{"compound": "TaMo", "space_group": "Pm-3m", "method": "EAM (force field)", "longitudinal speed of sound in a polycrystal [km/s]": 4.923, "transverse speed of sound in a polycrystal [km/s]": 2.511, "elastic Debye temperature [K]": 327.6}
{"compound": "Sn7Si", "space_group": "P-43m", "method": "PET-OMAD-S (machine-learned potential)", "longitudinal speed of sound in a polycrystal [km/s]": 3.504, "transverse speed of sound in a polycrystal [km/s]": 1.798, "elastic Debye temperature [K]": 187.6}
{"compound": "Heusler TiRu2Al", "method": "PET-OMAD-S (machine-learned potential)", "longitudinal speed of sound in a polycrystal [km/s]": 6.267, "transverse speed of sound in a polycrystal [km/s]": 3.380, "elastic Debye temperature [K]": 470.3}
{"compound": "TaWMo2", "space_group": "Fm-3m", "method": "PET-MAD-S 1.6 (machine-learned potential)", "longitudinal speed of sound in a polycrystal [km/s]": 4.820, "transverse speed of sound in a polycrystal [km/s]": 2.614, "elastic Debye temperature [K]": 342.6}
{"compound": "NbO", "space_group": "Pm-3m", "system": "at 1.5 GPa", "method": "PET-OMAD-S (machine-learned potential)", "longitudinal speed of sound in a polycrystal [km/s]": 7.372, "transverse speed of sound in a polycrystal [km/s]": 4.013, "elastic Debye temperature [K]": 578.8, "experiment": "NbO (ordered defect NaCl, Pm-3m) at ambient pressure: Debye temperature = 657 K (calorimetric, extrapolated to 0 K)"}
{"compound": "2H-SiC", "space_group": "P63mc", "system": "+0.5% biaxial strain in the (10-10) plane", "method": "GGA-PBEsol", "longitudinal speed of sound in a polycrystal [km/s]": 12.00, "transverse speed of sound in a polycrystal [km/s]": 7.591, "elastic Debye temperature [K]": 1138, "experiment": "unstrained SiC (3C, F-43m): Debye temperature = 1200 K (quoted as acoustic-phonon Debye temperature, approximate); unstrained SiC (phase not stated): longitudinal speed of sound = 12 km/s (ceramic, sintered, typical value), transverse speed of sound = 7.8 km/s (ceramic, armour-grade tile, density 3.154 g/cm3, ultrasonic)"}
{"compound": "zinc blende ZnS", "system": "at 10 GPa", "method": "PET-OMAD-S (machine-learned potential)", "longitudinal speed of sound in a polycrystal [km/s]": 5.871, "transverse speed of sound in a polycrystal [km/s]": 2.555, "elastic Debye temperature [K]": 332.0, "experiment": "ZnS (F-43m) at ambient pressure: transverse speed of sound = 2.78 km/s (from the shear modulus and density); ZnS (zincblende, F-43m) at ambient pressure: Debye temperature = 339 K (calorimetric, low-temperature limit); ZnS (β, F-43m) at ambient pressure: longitudinal speed of sound = 5.51 km/s"}
{"compound": "MoNiAl2", "space_group": "Fm-3m", "method": "PET-OMAD-S (machine-learned potential)", "longitudinal speed of sound in a polycrystal [km/s]": 5.901, "transverse speed of sound in a polycrystal [km/s]": 2.754, "elastic Debye temperature [K]": 389.5}
{"compound": "rock salt CsF", "system": "at 1 GPa", "method": "PET-OMAD-S (machine-learned potential)", "longitudinal speed of sound in a polycrystal [km/s]": 2.996, "transverse speed of sound in a polycrystal [km/s]": 1.532, "elastic Debye temperature [K]": 174.0, "experiment": "CsF (Fm-3m) at ambient pressure: Debye temperature = 245 K"}
{"compound": "AlSb", "space_group": "F-43m", "system": "-1.5% uniaxial strain along [110]", "method": "GGA-PBEsol", "longitudinal speed of sound in a polycrystal [km/s]": 4.711, "transverse speed of sound in a polycrystal [km/s]": 2.616, "elastic Debye temperature [K]": 282.5, "experiment": "unstrained AlSb (F-43m): longitudinal speed of sound = 4.91 km/s, transverse speed of sound = 2.84 km/s, Debye temperature = 294 K"}
{"compound": "antifluorite Be2C", "system": "-1.6% biaxial strain in the (001) plane", "method": "GGA-PBEsol", "longitudinal speed of sound in a polycrystal [km/s]": 14.91, "transverse speed of sound in a polycrystal [km/s]": 9.975, "elastic Debye temperature [K]": 1742}
{"compound": "B2 TiRu", "system": "at 9 GPa", "method": "PET-OMAD-S (machine-learned potential)", "longitudinal speed of sound in a polycrystal [km/s]": 6.629, "transverse speed of sound in a polycrystal [km/s]": 3.583, "elastic Debye temperature [K]": 499.4}
{"compound": "fluorite-type LaH2", "space_group": "Fm-3m", "method": "PET-OMat-S (machine-learned potential)", "longitudinal speed of sound in a polycrystal [km/s]": 4.466, "transverse speed of sound in a polycrystal [km/s]": 2.460, "elastic Debye temperature [K]": 330.6, "experiment": "Debye temperature = 243 K"}
{"compound": "oldhamite (CaS)", "method": "GGA-PBEsol", "longitudinal speed of sound in a polycrystal [km/s]": 6.627, "transverse speed of sound in a polycrystal [km/s]": 3.957, "elastic Debye temperature [K]": 462.5}
{"compound": "RhGa", "space_group": "P213", "method": "PET-OMAD-S (machine-learned potential)", "longitudinal speed of sound in a polycrystal [km/s]": 4.917, "transverse speed of sound in a polycrystal [km/s]": 2.319, "elastic Debye temperature [K]": 323.9}
{"compound": "GeC7", "space_group": "P-43m", "method": "PET-OMAD-S (machine-learned potential)", "longitudinal speed of sound in a polycrystal [km/s]": 12.54, "transverse speed of sound in a polycrystal [km/s]": 8.079, "elastic Debye temperature [K]": 1376}